Calculated properties

Within r2SCAN+SOC, the (100) surface of Pt4In [I4/m] (9.4 Å film) is found to have an average DOS within approximately ±0.2 eV of the Fermi level of 0.822 states/eV per atom. A neutral Ga vacancy in SrZn3Ga [I4mm] (25-atom cell) was studied in r²SCAN, where its mean radial displacement of the defect's first coordination shell (positive outward) equals -0.069 Å and its maximum change in position of a host atom equals 0.270 Å. Within r²SCAN, the (001) face of Zr₂In [C2/m, No. 12] (film thickness 13.8 Å) is found to have a ⟨dNN⟩ of 3.071 Å, a film thickness t from the outermost nuclear positions of 11.88 Å and a minimum nearest-neighbour distance of 3.018 Å. The (112̄0) face of CsAgTeCl₆ [P312, No. 149] (film thickness 6.9 Å) was studied in GGA-PBEsol, where its ionisation energy equals 6.52 eV. Substitutional silver on the mercury site (Ag_{Hg}) in MgHgO₂ [R3̄m, No. 166] (1/13 substitution) was studied in BEEF-vdW, where its M_tot per cell equals 0.999 μ_B and its max. atomic spin moment ms equals 0.191 μ_B. Within HSE, substitutional germanium on the arsenic site (Ge_{As}) in K₂Ca₂PAs [P4mm, No. 99] (1/4 substitution) is found to have a computed largest eigenvalue gap in the neighborhood of the Fermi level of 1.104 eV, a computed gap between the highest occupied and lowest unoccupied levels of 0.000 eV, a M_tot per cell of 1 μ_B and a max. atomic spin moment ms of 0.463 μ_B. Within r²SCAN, the (010) face of Y₂NiGe₆ [Amm2, No. 38] (film thickness 4.0 Å) is found to have a work function Φ of 4.53 eV. Within GGA-PBEsol, a neutral P vacancy (site 3 of 4) in InAl3P4 [R3m] (32-atom cell) (remark: doubtful: the moment doesn't fit the electron count, so bands are partly filled on this k-mesh) is found to have a M_tot per cell of 0.556 μ_B and a max. atomic spin moment ms of 0.042 μ_B. The (110) face of Pd₂Ni [Immm, No. 71] (film thickness 10.8 Å) was studied in MEAM (force field), where its γ_surf equals 1.40 J m⁻². A neutral vacant gallium site (Va_{Ga}) (9-fold site) in Mg₄LaGa₃ [P4/mmm, No. 123] (supercell size: 32 atoms, reference: pure elements) was studied in r²SCAN, where its defect formation energy equals 1.98 eV. Within rigid-ion Morse (force field), CaSnO3 [Cmcm] is found to have a volume of 12.2 Å^3/atom. As measured, CaSnO3 (Pm-3m) has a volume of 10.97 Å³/atom (diffraction). Within r²SCAN, substitutional yttrium on the tantalum site (Y_{Ta}) in TaB₂ [P3̄m1, No. 164] (1/18 substitution) is found to have an average DOS within approximately ±0.4 eV of the Fermi level of 0.296 states/eV per atom. Within HSE, substitutional silicon on the gallium site (Si_{Ga}) (site 4 of 4) in InGa₄Al₃As₈ [Pm, No. 6] (1/16 substitution) is found to have a computed largest eigenvalue gap in the neighborhood of the Fermi level of 1.229 eV and a computed gap between the highest occupied and lowest unoccupied levels of 0.000 eV. The (100) face of BaH₂TeO₂F₄ [Pmn2₁, No. 31] (film thickness 12.3 Å) was studied in HSE, where its computed energy band gap equals 6.35 eV. In the lab, bulk BaH2TeO2F4 (Pmn21) shows an optical gap of 5.9 eV. A neutral Sn-on-Zr antisite (site 1 of 2) in Zr2TiSn2Se10 [P3m1] (45-atom cell) was studied in r2SCAN+D3(BJ), where its mean radial displacement of the defect's first coordination shell (positive outward) equals 0.024 Å and its maximum change in position of a host atom equals 0.080 Å. Within optPBE-vdW, Ta₂MoWS₈ [Pmm2, No. 25] is found to have an average DOS within approximately ±0.4 eV of the Fermi level of 0.478 states/eV per atom and a mixing energy relative to TaMoS₄ and TaWS₄ in the Pmma structure of -0.049 meV/atom. Substitutional phosphorus on the selenium site (P_{Se}) in Cd₂GeSe₄ [I4̄, No. 82] (1/20 substitution) was studied in r²SCAN, where its M_tot per cell equals 1 μ_B and its max. atomic spin moment ms equals 0.445 μ_B. Substitutional tellurium on the antimony site (Te_{Sb}) (site 1 of 2) in B₅P₂AsSb₂ [Imm2, No. 44] (1/10 substitution) was studied in HSE, where its computed largest eigenvalue gap in the neighborhood of the Fermi level equals 1.114 eV and its computed gap between the highest occupied and lowest unoccupied levels equals 0.000 eV. Within PET-OMat-S (machine-learned potential), substitutional magnesium on the nickel site (Mg_{Ni}) in ε-FeSi-type NiSi (1/16 substitution) is found to have a substitution energy of 2.34 eV. AlGa₃Ge₄Se₄ [Pm, No. 6] was studied in r2SCAN+D3(BJ), where its formation energy from the elements equals -0.48 eV atom⁻¹. Substitutional manganese on the copper site (Mn_{Cu}) in Au₃Cu [Pm3̄m, No. 221] (12.5% Mn-doped) was studied in PBEsol+DMFT, where its largest lasting magnetic moment of any d shell in the paramagnetic regime equals 3.911 μ_B and its maximum equal-time d-shell moment equals 3.983 μ_B. Within r²SCAN, a neutral Cd vacancy (site 2 of 4) in Cd7ZnS8 [Imm2] (32-atom cell, from the pure elements) is found to have a defect formation energy of 2.98 eV. Within r²SCAN, the (112̄0) face of Co₂Pd₃Ni₂ [R3m, No. 160] (film thickness 3.9 Å) is found to have a total magnetic moment per atom of 1.02 μB/atom. Substitutional sulfur on the tellurium site (S_{Te}) in PdTeI [P4₂/mmc, No. 131] (1/8 substitution) was studied in r2SCAN+SOC (remark: doubtful: it includes the strain energy of another functional's geometry), where its substitution energy equals 0.30 eV.